Comparing methods with experiment: static dielectric constant

### PbO (P4/nmm)
| source | value | notes |
|---|---|---|
| PBEsol | 15.8 | calculated |
| LDA | 16.1 | calculated |
| r²SCAN | 14.5 | calculated |
| experiment | 25.9 | tetragonal |

### Li2MoO4 (R-3)
| source | value | notes |
|---|---|---|
| PBEsol | 5.51 | calculated |
| HSE06 | 5.35 | calculated |
| PBE | 5.55 | calculated |
| experiment | 5.5 | ceramic, microwave frequency |
| experiment | 5.61 | ceramic, microwave, cold sintered, 95.7% dense |

### sinoite (Si2ON2)
| source | value | notes |
|---|---|---|
| r²SCAN | 5.937 | calculated |
| LDA | 6.188 | calculated |
| PBE | 6.237 | calculated |
| experiment | 4.8 | ceramic, at 10 GHz |
| experiment | 6.17 | dielectric measurement at 1 MHz |
| experiment | 6.1 | orthorhombic, ceramic, sintered with Li2O additive |

### CaGa2S4 (Fddd)
| source | value | notes |
|---|---|---|
| r²SCAN | 10.3 | calculated |
| r2SCANh | 10 | calculated |
| experiment | 15 | orthorhombic |

### melilite-type Ba2CuGe2O7
| source | value | notes |
|---|---|---|
| r2SCAN and HSE06 | 9.55 | calculated |
| r2SCAN+U, with HSE06's ε∞ | 9.5 | calculated |
| experiment | 9.43 | polycrystal, 97% dense, Hakki-Coleman resonator |

### Ca3Al2Si3O12 (Ia-3d)
| source | value | notes |
|---|---|---|
| PBEsol | 9.18 | calculated |
| LDA | 8.78 | calculated |
| HSE06 | 8.77 | calculated |
| experiment | 8.53 | grossular, 298 K |
| experiment | 7.6 | grossularite garnet |

### Sr-åkermanite (Sr2MgSi2O7) (P-421m)
| source | value | notes |
|---|---|---|
| r²SCAN | 7.8 | calculated |
| experiment | 8.3 | polycrystal, microwave measurement |

### Bi2Ti4O11 (C2/c)
| source | value | notes |
|---|---|---|
| HSE06 | 49.2 | calculated |
| r²SCAN | 55.8 | calculated |
| r2SCANh | 50.9 | calculated |
| experiment | 47 | ceramic, at microwave frequency |
| experiment | 51 | microwave dielectric ceramic |

### alpha-MoO3 (Pnma)
| source | value | notes |
|---|---|---|
| r2SCAN+rVV10 | 15.5 | calculated |
| r2SCAN+D4 | 15.1 | calculated |
| r2SCAN and r2SCAN+rVV10 | 15.5 | calculated |
| experiment | 20 | 300 K, average over directions |
| experiment | 18 | 298 K, at 1-40 kHz |

### scheelite-type KIO4
| source | value | notes |
|---|---|---|
| PBE | 6.409 | calculated |
| r²SCAN | 5.74 | calculated |
| PBE0 | 5.85 | calculated |
| experiment | 5.09 | scheelite structure, polycrystal, 298 K |

### cubic Ag2MoO4
| source | value | notes |
|---|---|---|
| PBEsol | 11.3 | calculated |
| HSE06 | 11.9 | calculated |
| r²SCAN | 10 | calculated |
| experiment | 8.08 | ceramic, microwave frequency, sintered at 450 °C |
| experiment | 8.1 | polycrystal, microwave permittivity |

### melilite-type Ba2MgGe2O7
| source | value | notes |
|---|---|---|
| r²SCAN | 8.48 | calculated |
| experiment | 7.76 | polycrystal, microwave dielectric measurement |